Sr2CoZnO2Te2 (space group P3m1)
functional: LDA
DOS within ~0.2 eV of E_F: 0.377 states/eV per atom
spin polarisation in the vicinity of the Fermi level: -62.91 %
maximum atom-resolved spin moment: 1.982 Bohr magnetons

RuCo2IrRh2Al6 (space group Pmm2)
functional: r2SCAN
DOS within ~0.4 eV of E_F: 0.256 states/eV per atom

NbCoNiAl (space group F-43m)
functional: PBEsol+SOC
remark: doubtful
net magnetic moment μ: 0.1 μB/atom

BaPbSc4O8 (space group Pm)
functional: r2SCAN
calculated bandgap energy: 4.2 eV

CaCuP (space group Amm2)
functional: PET-OMat-S (machine-learned potential)
formation energy: -0.8 eV/atom

Fe4Ni3 (space group I4/mmm), [001] axis strained uniaxially by -3.6%
functional: SCAN+rVV10
net magnetic moment μ: 1.9 μB/atom

Pb2HgSSe2 (space group Cmc21)
functional: MACE-MPA-0 (machine-learned potential)
average volume per atom: 29 A^3/atom

C5H5Cl3Ti (space group P21/m), 1.5 GPa
functional: LDA
calculated minimum direct band gap: 2.475 eV

Ti5Pt3Ni2Ge5 (space group C2), 5 GPa
functional: HSE06
cell length a: 12.85 angstrom
unit-cell parameter b: 5.746 angstrom
cell parameter along the c axis: 9.078 angstrom
ρ: 9.101 g/cm^3
mean nearest-neighbor separation: 2.449 angstrom
shortest Ni nearest-neighbour distance: 2.425 angstrom

Nb6AlSb (space group Pm-3), using the Nb6AlGa cell parameters
functional: mBEEF
DOS within ~0.2 eV of E_F: 1.270 states/eV per atom

Ti3RuCoCu (space group I4/mmm), I4/mmm-type order, 100% pairs of dissimilar atoms
functional: MS-PBEl
remark: doubtful: it includes the strain energy of another functional's geometry
energy difference ΔE with respect to the P4mm ordered configuration: -21.04 meV atom⁻¹

B5P2AsSb2 (space group R3m)
functional: r2SCAN
cell length a: 3.456 angstrom
cell parameter along the c axis: 42.44 angstrom
ρ: 4.931 g/cm^3
mean nearest-neighbor separation: 2.041 angstrom

paratellurite (TeO2), +3% biaxial strain parallel to (001)
functional: SCAN+rVV10
average volume per atom: 15 A^3/atom
lab value: unstrained TeO2 (P41212): volume = 14.66 Å³/atom (diffraction)

CuGaSTe (space group Cc)
functional: PET-MAD-S 1.6 (machine-learned potential)
shear modulus (VRH average): 29.34 GPa
modulus of elasticity (Hill average): 76.30 GPa
Poisson's ratio (Voigt–Reuss–Hill average): 0.300
polycrystalline longitudinal sound velocity: 4.375 km s⁻¹
aggregate shear-wave velocity V_S: 2.338 km s⁻¹
Debye temperature (elastic): 274.8 K

Cd4SeSTe2 (space group I-4)
functional: SevenNet-l3i5 (machine-learned potential)
average volume per atom: 32 A^3/atom

TaMo2B2 (space group P4/mbm), +1.6% biaxial strain in the (001) plane
functional: r²SCAN+SOC
DOS within ~0.2 eV of E_F: 0.485 states/eV per atom
avg. in-plane stress (+ = tension): 9.356 GPa

Sr2Mn3Bi2O2 (space group I4/mmm), spin-restricted
functional: SOGGA11
DOS within ~0.4 eV of E_F: 1.133 states/eV per atom

Ta3W2Mo (space group Cmmm), -1% biaxial strain parallel to (100)
functional: PET-MAD-S 1.6 (machine-learned potential)
average volume per atom: 17 A^3/atom

Sn2Ge7Si (space group Cm)
functional: PET-OMAD-S (machine-learned potential)
formation energy: 0.0 eV/atom

TiCoRhSi (space group Cmmm)
functional: vdW-DF-cx
DOS within ~0.4 eV of E_F: 0.661 states/eV per atom

CdHfSiO5 (space group C2/c)
functional: MACE-MPA-0 (machine-learned potential)
formation energy: -2.8 eV/atom

InTa3Bi5 (space group P6/mmm), -3% biaxial strain parallel to (10-10)
functional: HSE06
calculated bandgap energy: 0.0 eV

Mg2Zn5STe6 (space group Cm), using the Mg2Cd5STe6 cell parameters
functional: HSE06
calculated minimum direct band gap: 1.669 eV

Cs2TlCrF6 (space group Fm-3m)
functional: HSEsol
net magnetic moment μ: 0.3 μB/atom

wolframite-type InVO4 (space group P2/c), -1% biaxial strain in the (100) plane
functional: optB88-vdW
harmonic mean of the directional hole effective masses: 1.177 mₑ

MnRhCoSi (space group F-43m), -1% biaxial strain parallel to (001)
functional: TM
DOS within ~0.2 eV of E_F: 0.254 states/eV per atom
avg. Fermi velocity v_F: 6.207 10⁵ m/s
spin polarisation in the vicinity of the Fermi level: 99.95 %
maximum atom-resolved spin moment: 3.305 Bohr magnetons

Zr2In (space group Cmcm)
functional: r2SCAN
DOS within ~0.2 eV of E_F: 0.879 states/eV per atom
shear modulus (VRH average): 45.47 GPa
modulus of elasticity (Hill average): 118.1 GPa
Poisson's ratio (Voigt–Reuss–Hill average): 0.299
polycrystalline longitudinal sound velocity: 4.658 km s⁻¹
aggregate shear-wave velocity V_S: 2.495 km s⁻¹

ZnIrH6 (space group R-3)
functional: SevenNet-l3i5 (machine-learned potential)
remark: doubtful: it relaxed to a cell whose proportions differ from the given one's by over 8%
compression modulus: 29 GPa

Mg3La3Pt2Pd (space group P-62m), +1% biaxial strain parallel to (0001)
functional: PBEsol+SOC
DOS within ~0.2 eV of E_F: 0.752 states/eV per atom

alpha-quartz GeO2 (space group P3121), -3% uniaxial strain along [0001], other dimensions held
functional: PBEsol
energy difference ΔE with respect to the unstrained lattice: 4.408 meV atom⁻¹
uniaxial stress (tension positive): -3.463 GPa

AgHgPS4 (space group I-4), on the lattice of NaHgPS4
functional: BEEF-vdW
conduction-band effective mass: 0.23 mₑ

EuAgTeF (space group P4/nmm), +3% strain along the [110] axis, no transverse cell relaxation
functional: HSE06
net magnetic moment μ: 1.8 μB/atom